Compound; Space group; System; measured; Functional; Remark; Result
Co2 Ge1 Si1; P2₁, monoclinic; -; -; r2SCAN; -; heat of formation -0.2 eV atom⁻¹
Ba1 K1 P2 Si1; Fmmm, orthorhombic; -; -; r2SCAN; -; heat of formation -0.7 eV atom⁻¹
Cl2 Cs1 In1 S1; Pnma, orthorhombic; -; -; r²SCAN+rVV10; -; V/N 31 Å³ per atom
cotunnite (lead chloride); -; temperature: 300, carriers: holes, doping: 19; -; r2SCAN; -; "relative contribution of polar optical phonons to hole scattering in the pure crystal at 300 K 98 %; hole deformation potential Ξ_h 1.2 eV; ε_∞ (AMSET input) 4.7"
Hf2 Sb3 Ti1; R3̄m, rhombohedral; -; -; r²SCAN+rVV10; -; heat of formation -0.6 eV atom⁻¹
rhodium monohydride (RhH); P4₂/mmc, tetragonal; -; -; PBEsol; -; "ρ 10.03 g/cm^3; electronic DOS g(E_F) 1.05 per eV per atom"
C1 Pa1 Ru3; Pm3̄m, cubic; -; -; r2SCAN; -; "solar absorptance of a flat surface 47 %; plasmonic quality factor −ε_1/ε_2 at 633 nm 0.00; spectral reflectance at 633 nm 48 %; visible light transmission (VLT) at 10 nm film thickness 19 %"
thorium(IV) phosphide (Th₃P₄); I4̄3d, cubic; -; -; Boltzmann equation in r²SCAN; -; "proportion of κ_L due to wave-like phonon tunnelling at 600 K (Boltzmann equation, r2SCAN) 10 %; average κ_L at 600 K (BTE, r2SCAN) 2.18 W/mK; lattice thermal conductivity anisotropy ratio κ_max/κ_min at 600 K (BTE, r2SCAN) 1.00; minimum principal component of κ_ph(600 K) from the BTE at the r²SCAN level 2.18 W/mK; mean relative phonon linewidth at 600 K (BTE, r2SCAN) 2.5 %"
B2 IrAl; Pm3̄m, cubic; -; -; time-dependent r²SCAN; -; position of the main maximum of −Im(1/ε) in TD-DFT 24.9 eV
K3Ba3AsP2; P-62m; -; -; r²SCAN+rVV10; -; "lowest zone-centre optical mode frequency 48 1/cm; highest Γ-point phonon frequency including LO–TO splitting 229 1/cm; mean wavenumber of the polar vibrational modes 64 1/cm"
Cu1 S2 Tl1 Zn1; I4̄m2, tetragonal; -; -; r²SCAN+rVV10; -; net magnetization 0.0 Bohr magnetons per atom
ZnWO2Cl4; Cm; -; -; optB86b-vdW; -; V/N 22 Å³ per atom
Ba1 S3 Te1; P2₁/m, monoclinic; -; -; r²SCAN with independent particles and HSE06's gap, where absorption reaches 1 per μm; 0.37 eV above the gap; photon energy at which the absorption coefficient reaches 1 μm⁻¹ 2.87 eV
lanthanum aluminum germanide (LaAlGe); I4₁md, tetragonal; element: Ge; highest zone-centre phonon = 353 cm⁻¹ (body-centred tetragonal, single crystal, 300 K, polarised Raman); PBEsol, harmonic; -; "lowest zone-centre optic phonon wavenumber calculated with PBEsol (negative when imaginary) 73 1/cm; highest zone-centre vibrational frequency in PBEsol neglecting LO–TO splitting 360 1/cm; lowest phonon frequency at cell-doubling q-points (PBEsol, negative if imaginary) 63 1/cm; most negative phonon frequency (PBEsol, 0 if no imaginary modes) 0 1/cm; upper edge of the PBEsol phonon spectrum 360 1/cm; centroid of the PBEsol phonon density of states 174 1/cm"
Ca1 Pd1 Sr1; Pnma, orthorhombic; -; -; r2SCAN; -; "spectral bandwidth of optical hyperbolicity 0.00 eV; chroma C* 18; lightness index L* 80; a* (+ red, − green) -1; CIELAB b* 18; minimum plasma energy over polarizations 2.65 eV"
O6 Sb1 Sc1 Sr2; P2₁/c, monoclinic; temperature: 300; -; Boltzmann equation in r²SCAN; -; "avg. lattice thermal conductivity (LTC) at 300 K with the r2SCAN meta-GGA 3.46 W/mK; minimum principal component of κ_ph(300 K) from the BTE at the r²SCAN level 3.22 W/mK; lattice thermal conductivity anisotropy ratio κ_max/κ_min at 300 K (BTE, r2SCAN) 1.18; mean phonon Γ/ω (r2SCAN, 300 K) 2.5 %; proportion of κ_L due to wave-like phonon tunnelling at 300 K (Boltzmann equation, r2SCAN) 15 %"
lutetium oxysulfide (Lu₂O₂S); P3̄m1, trigonal; -; -; r2SCAN; -; net magnetization 0.0 Bohr magnetons per atom
B2 O6 Rb1 Ta1; Cm, monoclinic; -; -; r2SCAN; -; "hydrostatic piezoelectric coefficient d_h 6.4 pC/N; largest shear component of the piezoelectric tensor d_ij 60.5 pC/N; k²_max (thickness-shear mode) 26.2 %"
Au1 Li3 Te2; R3̄c, rhombohedral; -; -; r²SCAN+rVV10; -; net magnetization 0.0 Bohr magnetons per atom
AgAuCl4; C2/c; -; -; optB86b-vdW; -; heat of formation -0.5 eV atom⁻¹
GaAs; P6222; -; GaAs (sphalerite, F-43m): band gap = 1.43 eV (at Γ); HSE06; -; calculated E_gap 0.1 eV
K1 O1 Rb1; F4̄3m, cubic; -; -; r²SCAN+rVV10; -; net magnetization 0.0 Bohr magnetons per atom
Sc1 Sn6 Y1; Fm3̄m, cubic; -; -; r2SCAN; -; V/N 25 Å³ per atom
wurtzite GaN; P63mc; -; -; HSE06; -; net magnetization 0.0 Bohr magnetons per atom
P4 Pd2 Sr1; I4/mmm, tetragonal; -; -; r2SCAN; -; "maximum zone-center phonon frequency without the nonanalytic correction 511 1/cm; lowest optical phonon frequency 68 1/cm; frequency ω for in-phase motion of strontium and its periodic copies 91 1/cm"
Cu3 K1 Li2 N2; C2, monoclinic; temperature: 300; -; Boltzmann equation in PET-MAD, on a structure that the potential relaxed and DFT didn't; -; "average lattice thermal conductivity at 300 K from the Boltzmann transport equation with a machine-learned potential 2.43 W/mK; lattice thermal conductivity along the most conductive direction at 300 K from the Boltzmann transport equation with a machine-learned potential 2.66 W/mK; lattice contribution to the thermal conductivity at 300 K, minimized over direction (Boltzmann equation, ML interatomic potential) 2.03 W/mK; ratio of largest to smallest principal lattice thermal conductivity at 300 K from the phonon Boltzmann equation with a machine-learnt potential 1.31; average lattice thermal conductivity without isotope scattering at 300 K from the Boltzmann transport equation with a machine-learned interatomic potential 2.46 W/mK; MLIP-predicted mean relative line width of the phonon modes at 300 K from the Peierls-Boltzmann equation 2.8 %"
Ag1 Ba1 Cl1 Te1; P4/nmm, tetragonal; temperature: 300, bands: hse06, doping: 19; -; Boltzmann transport at a constant relaxation time (r²SCAN's bands fitted to HSE06's, with spin-orbit coupling); -; "thermoelectric power from the band structure alone for 10¹⁹ holes/cm³ at 300 K 294 μV K⁻¹; conductivity effective mass m*_c for 10¹⁹ cm⁻³ p-type doping at 300 K 0.74 m0; p-type complexity factor N_v*K* at 300 K and p = 10¹⁹ cm⁻³ 1.5; p-type PF_max (300 K, τ = 10 fs) 6.1 μW/(cm K²); peak thermoelectric power factor (PF) for holes along the most favourable axis at 300 K with a constant relaxation time of 10 fs 8.3 μW/(cm K²); thermoelectric power factor (PF) anisotropy ratio, best/worst axis, with hole doping optimised for the best axis (T = 300 K) 4.2"
K1 Mo3 S3; P6₃/m, hexagonal; -; -; r²SCAN+rVV10; -; ω_p,mid/ω_p,max (principal values) 0.01
B1 Ir3 Sc1; Pm3̄m, cubic; compare: mixture; -; LDA against the same mixture; -; energy above the competing phase assemblage in the local-density approximation 101 meV atom⁻¹
Ba1 Ge1 Pd1; P2₁3, cubic; -; -; r2SCAN; -; r2SCAN square-wire resistivity ρ (w = 8 nm, T = 300 K) 99.1 μΩ-cm
La3 Ni1 Pt4; P6̄, hexagonal; -; -; r2SCAN; -; net magnetization 0.0 Bohr magnetons per atom
TiB; Pnma; -; -; PBEsol; -; "resistivity anisotropy ρ_max/ρ_min 2.53; phonon contribution to the resistivity at T = 300 K along the best-conducting axis 9.28 μΩ-cm; line resistivity at 8 nm linewidth and 300 K (square cross-section) 14.4 μΩ-cm; electron momentum relaxation time at 300 K (Drude model) 16.9 fs; PBEsol plasma energy 4.37 eV; Ziman resistivity ρ_e-ph at T = 77 K 0.70 μΩ-cm"